## hexagonal Mo1 S4 W1 (#187)
PBE+D3(BJ) results
theoretical band gap: 0.82 eV
measured: Mo1 S4 W1 (alloy, P63/mmc): band gap = 1.4 eV (photoluminescence at ambient conditions)